compound & space group & system & functional & volume [A^3/atom] & observed \\
\hline
Pb$_{2}$SSe & R$\bar{3}$m, rhombohedral & - & LAK & 30 & - \\
bcc tantalum metal & - & - & PBE & 18 & volume 18.06 Å³/atom (diffraction) \\
La$_{7}$Ni$_{3}$ & P6$_{3}$mc, hexagonal & -1% biaxial strain in the (10-10) plane & PBE & 28 & unstrained La7Ni3 (P63mc): volume 28.83 Å³/atom (diffraction) \\
zinc & P6/mmm, hexagonal & - & LDA & 14 & Zn (P63/mmc): volume 15.21 Å³/atom (diffraction) \\
tetragonal platinum monosulfide & - & +2% biaxial strain in the (001) plane & optB88-vdW & 20 & unstrained PtS (P42/mmc): volume 18.36 Å³/atom (diffraction) \\
1T-hafnium diselenide & - & -0.75% biaxial strain in the (0001) plane & SevenNet-0+D3(BJ) (machine-learned potential) & 24 & - \\
magnesium hafnate & P4mm, tetragonal & - & MACE-MPA-0+D3(BJ) (machine-learned potential) & 14 & - \\
chalcopyrite copper indium diselenide & - & at 1 GPa & PBE & 25 & CuInSe2 (I-42d) at ambient pressure: volume 24.29 Å³/atom (diffraction) \\
Ba$_{2}$HfZrO$_{6}$ & P4/mmm, tetragonal & - & SevenNet-0 (machine-learned potential) & 15 & - \\
InGa2P3 & I-4m2 & +0.75% biaxial strain in the (110) plane & PET-OMat-S (machine-learned potential) & 23 & - \\
Co2ZnSn & P4/mmm & no spin & PBEsol & 13 & - \\
TaNbN$_{2}$ & Imm2, orthorhombic & - & SevenNet-l3i5+D3(BJ) (machine-learned potential) & 11 & - \\
PtReS$_{4}$ & P2/m, monoclinic & - & vdW-DF-cx & 18 & - \\
MnCo3PbGe3 & R3 & - & PBEsol & 14 & - \\
L10 iron palladium & - & - & PBEsol & 13 & - \\
ZrNi$_{2}$ & Fd$\bar{3}$m, cubic & - & EAM (force field) & 13 & volume 13.78 Å³/atom (diffraction) \\
LaRu$_{3}$Si$_{2}$ & P6/mmm, hexagonal & -1.5% uniaxial strain along [0001] & MACE-MPA-0 (machine-learned potential) & 17 & unstrained LaRu3Si2 (P63/m): volume 16.55 Å³/atom (diffraction) \\
TaNiSi$_{2}$ & I4/mmm, tetragonal & - & PET-OMat-S (machine-learned potential) & 14 & - \\
Pb2LuNbO6 & Fm-3m & - & PBE & 15 & - \\
TaNbC$_{2}$ & R$\bar{3}$m, rhombohedral & at 1.5 GPa & PBEsol & 11 & - \\
Pd$_{6}$SiGe$_{2}$ & P3, trigonal & +2.4% biaxial strain in the (0001) plane & MACE-MPA-0 (machine-learned potential) & 15 & - \\
LiPt & P-6m2 & - & CHGNet 0.3.0 (machine-learned potential) & 14 & volume 13.62 Å³/atom (diffraction) \\
GeSiO4 & C2221 & - & SevenNet-l3i5+D3(BJ) (machine-learned potential) & 14 & - \\
Mg3Zn3SSe5 & Cm & - & r2SCAN & 24 & - \\